First-principles data

Ru2Nb3N5 (R-3m), at p = 3 GPa
functional: PBE
cell parameter a: 3.197 Å
unit-cell edge length c: 34.98 Å
density ρ: 8.863 g/cm³
nearest-neighbor distance averaged over all atoms: 2.150 Å
smallest first-neighbour distance of nitrogen: 2.074 Å
maximum distance from N to its first-shell neighbors: 2.241 Å

NaYPd10 (P6/mmm), -1.6% uniaxial deformation along [0001]
functional: PBEsol
cell parameter a: 5.240 Å
unit-cell edge length c: 8.644 Å
density ρ: 9.502 g/cm³
nearest-neighbor distance averaged over all atoms: 2.693 Å
smallest first-neighbour distance of sodium: 3.025 Å
maximum distance from Na to its first-shell neighbors: 3.025 Å

La2Cl3Br3 (P-6)
functional: PBEsol
cell parameter a: 7.655 Å
unit-cell edge length c: 4.380 Å
density ρ: 4.661 g/cm³
nearest-neighbor distance averaged over all atoms: 2.980 Å

ZnHgSSe (R3m), +2% uniaxial deformation along [11-20]
functional: PBEsol
cell parameter a: 4.064 Å
unit-cell edge length c: 19.87 Å
density ρ: 6.516 g/cm³
nearest-neighbor distance averaged over all atoms: 2.406 Å
smallest first-neighbour distance of zinc: 2.308 Å
maximum distance from Zn to its first-shell neighbors: 2.486 Å

WMoN2 (Imm2), (001) biaxial strain, ε = +2.4%
functional: PBE
cell parameter a: 2.940 Å
unit cell dimension b: 5.888 Å
unit-cell edge length c: 4.897 Å
density ρ: 12.06 g/cm³
nearest-neighbor distance averaged over all atoms: 2.184 Å
smallest first-neighbour distance of tungsten: 2.207 Å

Hf3Ti2N5 (R-3m)
functional: PBEsol
cell parameter a: 3.115 Å
unit-cell edge length c: 37.72 Å
density ρ: 11.02 g/cm³
nearest-neighbor distance averaged over all atoms: 2.181 Å
smallest first-neighbour distance of nitrogen: 2.154 Å
maximum distance from N to its first-shell neighbors: 2.240 Å

Si11GeN16 (P1), -2% uniaxial strain along [001]
functional: r2SCAN
cell parameter a: 5.670 Å
unit cell dimension b: 7.774 Å
unit-cell edge length c: 7.627 Å
density ρ: 3.429 g/cm³
nearest-neighbor distance averaged over all atoms: 1.725 Å
smallest first-neighbour distance of nitrogen: 1.707 Å

TaRuO4 (P2_1/c)
functional: PBEsol
cell parameter a: 4.927 Å
unit cell dimension b: 4.935 Å
unit-cell edge length c: 4.962 Å
density ρ: 9.525 g/cm³
nearest-neighbor distance averaged over all atoms: 2.012 Å
β (conventional cell): 90.82 degrees

WMo3Te8 (Pm), -2% biaxial strain in the (001) plane
functional: PBE+D3(BJ)
cell parameter a: 6.184 Å
unit cell dimension b: 3.399 Å
unit-cell edge length c: 13.69 Å
density ρ: 8.631 g/cm³
nearest-neighbor distance averaged over all atoms: 2.721 Å
smallest first-neighbour distance of tungsten: 2.699 Å

α-vanadium pentoxide
functional: PBE+D3(BJ)
cell parameter a: 3.551 Å
unit cell dimension b: 11.64 Å
unit-cell edge length c: 4.356 Å
density ρ: 3.356 g/cm³
nearest-neighbor distance averaged over all atoms: 1.702 Å
measured: a = 3.562 Å (12 K, X-ray powder diffraction, on the paper's own axes), density = 3.357 g/cm³

Nb2P5 (Pnma), -1% biaxial strain in the (001) plane
functional: PBE
cell parameter a: 16.65 Å
unit cell dimension b: 3.323 Å
unit-cell edge length c: 7.975 Å
density ρ: 5.127 g/cm³
nearest-neighbor distance averaged over all atoms: 2.401 Å
smallest first-neighbour distance of niobium: 2.482 Å
measured: Nb2P5 (orthorhombic high-pressure phase, quenched, Pnma): a = 16.727, b = 3.345, c = 7.909 Å (single crystal, 150 K, Pnma setting, single-crystal X-ray diffraction, on the paper's own axes)

GeSi5N8 (Pm), (010) biaxial strain, ε = -3%
functional: r2SCAN
cell parameter a: 7.433 Å
unit cell dimension b: 2.975 Å
unit-cell edge length c: 7.452 Å
density ρ: 3.775 g/cm³
nearest-neighbor distance averaged over all atoms: 1.706 Å
smallest first-neighbour distance of silicon: 1.684 Å

Fe3CoB4 (Pm)
functional: PBEsol
cell parameter a: 3.933 Å
unit cell dimension b: 2.964 Å
unit-cell edge length c: 5.275 Å
density ρ: 7.283 g/cm³
nearest-neighbor distance averaged over all atoms: 1.951 Å
β (conventional cell): 90.39 degrees

In6PAs4Sb (R3), +0.5% uniaxial deformation along [1-100]
functional: PBE
cell parameter a: 7.626 Å
unit-cell edge length c: 21.62 Å
density ρ: 5.242 g/cm³
nearest-neighbor distance averaged over all atoms: 2.659 Å
smallest first-neighbour distance of arsenic: 2.678 Å
maximum distance from As to its first-shell neighbors: 2.706 Å

NaYAsBr (P4/mmm)
functional: PBEsol
cell parameter a: 4.044 Å
unit-cell edge length c: 5.974 Å
density ρ: 4.534 g/cm³
nearest-neighbor distance averaged over all atoms: 2.859 Å
smallest first-neighbour distance of sodium: 2.859 Å
maximum distance from Na to its first-shell neighbors: 2.987 Å

MgZnO2 (Cm)
functional: PBEsol
cell parameter a: 16.86 Å
unit cell dimension b: 3.266 Å
unit-cell edge length c: 5.160 Å
density ρ: 4.267 g/cm³
nearest-neighbor distance averaged over all atoms: 1.969 Å
β (conventional cell): 90.01 degrees

AgO4I (I-42m), +0.8% biaxial strain in the (001) plane
functional: PBE+D3(BJ)
cell parameter a: 5.261 Å
density ρ: 5.022 g/cm³
out-of-plane strain normal to (001): -1.003 %
measured: unstrained AgO4I (I41/a): density = 5.57 g/cm³

K2V9O19 (C2/m)
functional: PBE+U
cell parameter a: 12.66 Å
unit cell dimension b: 3.838 Å
unit-cell edge length c: 15.51 Å
β (conventional cell): 104.1 degrees

RuIrCo2 (C2/m), +0.8% uniaxial strain along [010]
functional: PBE
cell parameter a: 8.501 Å
unit cell dimension b: 2.659 Å
unit-cell edge length c: 4.563 Å
density ρ: 13.46 g/cm³
nearest-neighbor distance averaged over all atoms: 2.583 Å
smallest first-neighbour distance of cobalt: 2.579 Å

AgLiCuS2 (I-4m2), at 8 GPa
functional: PBEsol
cell parameter a: 3.511 Å
unit-cell edge length c: 11.48 Å
density ρ: 5.689 g/cm³
nearest-neighbor distance averaged over all atoms: 2.381 Å
smallest first-neighbour distance of lithium: 2.257 Å
maximum distance from Li to its first-shell neighbors: 2.482 Å

CaPrMn4O7 (C2)
functional: PBE+U
cell parameter a: 9.042 Å
unit cell dimension b: 9.185 Å
unit-cell edge length c: 6.378 Å
β (conventional cell): 134.5 degrees

Cs4K2Ni2O5 (C2/m)
functional: PBE+U
cell parameter a: 7.149 Å
unit cell dimension b: 12.07 Å
unit-cell edge length c: 7.104 Å
β (conventional cell): 93.40 degrees

HfSnSe3Te (P3m1)
functional: PBE+D3(BJ)
cell parameter a: 3.816 Å
unit-cell edge length c: 12.42 Å
density ρ: 7.013 g/cm³
nearest-neighbor distance averaged over all atoms: 2.731 Å

HfSnGeSi3N8 (Pm), at 6 GPa
functional: PBE
cell parameter a: 7.844 Å
unit cell dimension b: 3.081 Å
unit-cell edge length c: 7.907 Å
density ρ: 5.450 g/cm³
nearest-neighbor distance averaged over all atoms: 1.793 Å
smallest first-neighbour distance of nitrogen: 1.690 Å

Sc5Cr2C7 (Cmmm)
functional: PBE
cell parameter a: 7.562 Å
unit cell dimension b: 13.62 Å
unit-cell edge length c: 3.199 Å

BaGa2H2 (P-3m1), +1.5% uniaxial strain along [0001]
functional: r2SCAN
cell parameter a: 4.504 Å
unit-cell edge length c: 5.031 Å
density ρ: 5.237 g/cm³
nearest-neighbor distance averaged over all atoms: 1.879 Å
smallest first-neighbour distance of barium: 2.688 Å
maximum distance from Ba to its first-shell neighbors: 2.688 Å
measured: unstrained BaGa2H2 (P-3m1): a = 4.529, c = 4.899 Å (diffraction)

SrMg2FeH8 (P-3m1)
functional: PBE
cell parameter a: 4.491 Å
unit-cell edge length c: 6.577 Å
density ρ: 2.893 g/cm³
nearest-neighbor distance averaged over all atoms: 1.778 Å
measured: a = 4.517, c = 6.581 Å (powder X-ray diffraction)

AgSbTi2O6 (R3), (0001) biaxial strain, ε = -0.75%
functional: PBE
cell parameter a: 5.170 Å
unit-cell edge length c: 17.60 Å
density ρ: 5.152 g/cm³
nearest-neighbor distance averaged over all atoms: 1.982 Å
smallest first-neighbour distance of oxygen: 1.863 Å
maximum distance from O to its first-shell neighbors: 2.118 Å

CuGaBTe4 (I-4), -2% uniaxial deformation along [001]
functional: PBE
cell parameter a: 5.569 Å
unit-cell edge length c: 11.82 Å
density ρ: 5.928 g/cm³
nearest-neighbor distance averaged over all atoms: 2.390 Å
smallest first-neighbour distance of tellurium: 2.297 Å
maximum distance from Te to its first-shell neighbors: 2.663 Å

YSc2N3 (Immm), at p = 8 GPa
functional: PBE
cell parameter a: 3.239 Å
unit cell dimension b: 4.612 Å
unit-cell edge length c: 9.742 Å
density ρ: 5.039 g/cm³
nearest-neighbor distance averaged over all atoms: 2.250 Å
smallest first-neighbour distance of yttrium: 2.306 Å

ZrTa8AlC6 (P-6m2), (0001) biaxial strain, ε = +0.8%
functional: PBEsol
cell parameter a: 3.137 Å
unit-cell edge length c: 24.72 Å
density ρ: 12.91 g/cm³
nearest-neighbor distance averaged over all atoms: 2.291 Å
smallest first-neighbour distance of aluminum: 2.860 Å
maximum distance from Al to its first-shell neighbors: 3.137 Å

Ba3In2O6 (I4/mmm)
functional: PBEsol
cell parameter a: 4.198 Å
density ρ: 6.430 g/cm³
nearest-neighbor distance averaged over all atoms: 2.252 Å
maximum distance from Ba to its first-shell neighbors: 2.772 Å
measured: a = 4.192, c = 21.689 Å (diffraction)